Computed values

crystal, space group, case, theory, result, experiment
trigonal La2ScLuO6 (lanthanum scandium lutetium oxide), P3m1, -, DFT-PBE, lattice constant a 3.752 Å; lattice constant c 11.92 Å; density 6.785 g/cm³; mean distance to the nearest neighbour 2.247 Å, -
tetragonal Cu2PbTiO4 (copper lead titanium oxide), I-4m2, at 5 gigapascals, DFT-PBE, lattice constant a 4.131 Å; lattice constant c 11.89 Å; density 7.303 g/cm³; mean distance to the nearest neighbour 2.079 Å; shortest distance from O to its first shell of neighbours 1.936 Å; longest distance from O to its first shell of neighbours 2.066 Å, -
insoluble anhydrite (CaSO4), -, "(100) biaxial strain, ε = +1%", DFT-PBEsol, lattice constant a 6.969 Å; lattice constant b 6.245 Å; lattice constant c 7.073 Å; density 2.937 g/cm³; mean distance to the nearest neighbour 1.633 Å; shortest distance from Ca to its first shell of neighbours 2.368 Å, "CaSO4 (Cmcm): a = 6.97, b = 6.23, c = 6.98 Å (diffraction, on the paper's own axes); unstrained CaSO4 (orthorhombic, Cmcm): density 2.96 g/cm³ (298 K)"
rhombohedral Pb3Ge2Te5, R-3m, -, DFT-PBEsol, lattice constant a 4.383 Å; lattice constant c 54.44 Å; density 7.728 g/cm³; mean distance to the nearest neighbour 3.072 Å, -
rhombohedral ZrCs2Br3I3, R3m, "(0001) biaxial strain, ε = +2%", DFT-r2SCAN, lattice constant a 8.327 Å; lattice constant c 19.45 Å; density 4.170 g/cm³; mean distance to the nearest neighbour 3.024 Å; shortest distance from I to its first shell of neighbours 2.898 Å; longest distance from I to its first shell of neighbours 2.898 Å, -
Ga3PAs2, P3m1, at 2 GPa, DFT-PBE, lattice constant a 3.955 Å; lattice constant c 19.57 Å; density 4.886 g/cm³; mean distance to the nearest neighbour 2.416 Å; shortest distance from P to its first shell of neighbours 2.374 Å; longest distance from P to its first shell of neighbours 2.406 Å, -
AgAuSn, I4/mmm, -, DFT-PBEsol, lattice constant a 4.102 Å; lattice constant c 14.06 Å; density 11.89 g/cm³; mean distance to the nearest neighbour 2.769 Å, -
orthorhombic TiPdSi2 (titanium palladium silicide), Pmn21, "(001) biaxial strain, ε = -3%", DFT-PBE, lattice constant a 3.798 Å; lattice constant b 5.697 Å; lattice constant c 5.230 Å; density 6.176 g/cm³; mean distance to the nearest neighbour 2.497 Å; shortest distance from Ti to its first shell of neighbours 2.547 Å, -
rhombohedral Si2CGe, R3m, "(0001) biaxial strain, ε = +3%", DFT-PBE, lattice constant a 3.664 Å; lattice constant c 17.59 Å; density 3.429 g/cm³; mean distance to the nearest neighbour 2.082 Å; shortest distance from C to its first shell of neighbours 1.911 Å; longest distance from C to its first shell of neighbours 2.206 Å, -
zinc blende AlN, -, uniaxial [111] strain of +0.75%, DFT-PBE, lattice constant a 4.411 Å; density 3.173 g/cm³; mean distance to the nearest neighbour 1.908 Å; shortest distance from Al to its first shell of neighbours 1.908 Å; longest distance from Al to its first shell of neighbours 1.915 Å; mean transverse strain -0.105 %, "unstrained AlN (P63mc): density 3.3 g/cm³ (ceramic, 99% purity); unstrained AlN (zincblende, F-43m): a = 4.38 Å (metastable polytype)"
Ag6MnFe2O6, C2/c, -, PBE+U, lattice constant a 13.70 Å; lattice constant b 10.57 Å; lattice constant c 6.229 Å; β of the conventional cell 109.1 °, -
PtZrSe2Te2, -, two-dimensional structure, DFT-r2SCAN, lattice constant a 3.869 Å; lattice constant b 6.467 Å; mean distance to the nearest neighbour 2.620 Å; height between the outermost atoms 3.417 Å; shortest distance from Se to its first shell of neighbours 2.551 Å; longest distance from Se to its first shell of neighbours 2.668 Å, -
hexagonal Ta2NbN3 (tantalum niobium nitride), P63/mmc, -, DFT-PBEsol, lattice constant a 2.896 Å; lattice constant c 17.52 Å; density 12.97 g/cm³; mean distance to the nearest neighbour 2.213 Å, -
orthorhombic TiZr2SiO8, Cmmm, uniaxial [100] strain of -2%, DFT-PBE, lattice constant a 6.426 Å; lattice constant b 6.643 Å; lattice constant c 6.202 Å; density 4.847 g/cm³; mean distance to the nearest neighbour 1.889 Å; shortest distance from Si to its first shell of neighbours 1.788 Å, -
In3Ga2As2Sb3, Cm, -1.5% uniaxial strain along [100], DFT-PBEsol, lattice constant a 14.31 Å; lattice constant b 4.375 Å; lattice constant c 10.69 Å; density 5.681 g/cm³; mean distance to the nearest neighbour 2.582 Å; shortest distance from As to its first shell of neighbours 2.469 Å, -
rhombohedral MgZnO2 (magnesium zinc oxide), R-3m, "(0001) biaxial strain, ε = +1.6%", DFT-PBEsol, lattice constant a 3.055 Å; lattice constant c 14.47 Å; density 5.181 g/cm³; mean distance to the nearest neighbour 2.128 Å; shortest distance from Zn to its first shell of neighbours 2.155 Å; longest distance from Zn to its first shell of neighbours 2.155 Å, -